Q: What does SCAN+rVV10 give for AlBiSe2 [C2/c, monoclinic] (in the unit cell of AlBiS2)?
A: The calculated band gap is 0.0 eV.

Q: What does r2SCAN-L give for Sc2SiSe [R-3m]?
A: The energy of formation is -1.3 eV per atom.

Q: What does LDA (VWN) give for YZn2Si2 [C2/m, monoclinic]?
A: The calculated band gap is 0.0 eV.

Task: estimate the HSE06 result for MgRh5 [P-62m, hexagonal].
Answer: volume 14 Å³ per atom

Q: What does PBEsol+D3 give for Ga3BN3P [P3m1, trigonal]?
A: The calculated smallest direct gap is 0.459 eV.

Task: estimate the PBEsol result for PtN2 [Pa-3] (+2.4% biaxial strain in the (001) plane).
Answer: volume 10 Å³ per atom

Task: estimate the r2SCAN result for AgTeF6 [Fm-3m, cubic] (biaxial ε∥ = +0.8%, (111) plane).
Answer: lattice constant a 8.609 Å, density 3.639 g/cm³, mean distance to the nearest neighbour 2.029 Å, shortest distance from F to its first shell of neighbours 1.988 Å, longest distance from F to its first shell of neighbours 1.988 Å and strain normal to the (111) plane -1.405 %

Task: estimate the PBEsol result for Ca6MgCd3Al2 [I4mm, tetragonal].
Answer: lowest optical phonon at the zone centre (negative if imaginary) 40.62 cm⁻¹

Task: estimate the SCAN+rVV10 result for fluorite-type PtIn2 (+0.75% uniaxial strain parallel to [110]).
Answer: volume 21 Å³ per atom
When unstrained PtIn2 (Fm-3m) is measured, the volume is 21.37 Å³/atom (diffraction).

Q: What does PET-MAD-S 1.6 (machine-learned potential) give for NaCaLaH6 [P3, trigonal] (remark: without LO-TO splitting)?
A: The top optical phonon is 1124 cm⁻¹.

Task: estimate the PBEsol result for HfTiNbSn [P4mm, tetragonal].
Answer: energy of formation -0.3 eV per atom

Task: estimate the r2SCAN result for Mg3Hg3Se4Te2 [P3m1, trigonal] (remark: without LO-TO splitting).
Answer: top optical phonon 284 cm⁻¹

Q: What does PBEsol on HSE06 bands+SOC give for YAuSe2 [R-3m, rhombohedral]?
A: The electron mobility at 300 K (mean over directions) is 25.36 cm²/(V s), the electron mobility at 300 K (in the basal plane) is 23.05 cm²/(V s), the electron mobility at 300 K (along c) is 29.99 cm²/(V s), the hole mobility at 300 K (mean over directions) is 91.03 cm²/(V s), the hole mobility at 300 K (in the basal plane) is 75.88 cm²/(V s) and the hole mobility at 300 K (along c) is 121.3 cm²/(V s).

Q: What does r2SCAN give for ZrSc2Pt3Pd3In3 [Imm2, orthorhombic]?
A: The longest distance from Pt to its first shell of neighbours is 2.857 Å.

Task: estimate the HSE03 result for Ba2Sb [I4/mmm, tetragonal] (uniaxially strained by -1.5% along [110], zero transverse strain) (remark: doubtful).
Answer: density of states within about 0.2 eV of the Fermi level 0.447 states/eV per atom

Task: estimate the r2SCAN result for SrCo3AlGa [P6_3/mmc, hexagonal].
Answer: density 6.129 g/cm³, mean distance to the nearest neighbour 2.578 Å, lattice constant a 5.469 Å, lattice constant c 7.554 Å, mean distance from Ga to its 6 nearest neighbours 2.462 Å and mean distance from Al to its 6 nearest neighbours 2.462 Å

Task: estimate the r2SCAN result for CuBC4N4 [P-43m, cubic] (uniaxially strained by -4.5% along [001], zero transverse strain).
Answer: static permittivity 3

Q: What does AFQMC give for CsRbH2Cl4 [I422, tetragonal]?
A: The cohesive energy is 2.912 eV/atom.

Q: What does r2SCAN+rVV10 give for HgCd3S2Se2 [R3m, rhombohedral]?
A: The energy of formation is -0.6 eV per atom.

Task: estimate the LDA result for NbSnS2Se2 [P-6m2, hexagonal].
Answer: energy of formation -0.6 eV per atom

Task: estimate the PBEsol result for Sc3Ru2Si [P4/mmm].
Answer: density of states within about 0.2 eV of the Fermi level 0.368 states/eV per atom, shear modulus (Hill average) 66.48 GPa, Young's modulus (Hill average) 171.9 GPa, elastic constant C11 221.1 GPa, elastic constant C12 105.5 GPa and elastic constant C13 93.64 GPa

Q: What does HISS give for Ti2CSi [P63/mmc] (+1.5% biaxial strain in the (0001) plane, other dimensions held)?
A: The calculated band gap is 0.0 eV.

Task: estimate the SOGGA result for GaInAs2 [R-3m, rhombohedral].
Answer: energy of formation 0.0 eV per atom

Task: estimate the PET-MAD-S 1.6 (machine-learned potential) result for Sc2GaAlN4 [P4/mmm].
Answer: shear modulus (Hill average) 164.6 GPa, Young's modulus (Hill average) 392.5 GPa, elastic constant C11 473.1 GPa, elastic constant C12 51.40 GPa, elastic constant C13 126.1 GPa and elastic constant C33 363.8 GPa

Task: estimate the PET-MAD-S 1.6 (machine-learned potential) result for Fr2KBiH2F4 [I4/mmm, tetragonal] (remark: without LO-TO splitting).
Answer: top optical phonon 1270 cm⁻¹

Task: estimate the r2SCAN result for LaAg2Al2 [I4/mmm] (at 6 GPa) (remark: without LO-TO splitting).
Answer: top optical phonon 377 cm⁻¹

Q: What does PET-OMAD-S (machine-learned potential) give for BaCaAuBi [F-43m, cubic]?
A: The bulk modulus is 39 GPa.

Q: What does HSE06 give for LaMnSbO6 [P312]?
A: The net moment is 0.3 μB per atom.

Task: estimate the rSCAN result for L12 AlCu3.
Answer: density of states within about 0.2 eV of the Fermi level 0.285 states/eV per atom and mean Fermi velocity 11.28 10⁵ m/s

Q: What does PBEsol give for Cd5ZnSSe5 [R3, rhombohedral]?
A: The lowest optical phonon at the zone centre (negative if imaginary) is 35.98 cm⁻¹.

Task: estimate the HSE06 result for InSb [I41/amd] (remark: doubtful: it relaxed to a cell whose proportions differ from the given one's by over 8%).
Answer: density of states within about 0.2 eV of the Fermi level 0.413 states/eV per atom and mean Fermi velocity 12.89 10⁵ m/s

Task: estimate the HSE06+D3 result for HfCl2 [R3m, rhombohedral].
Answer: highest zone-centre vibration of the computed cell 321.4 cm⁻¹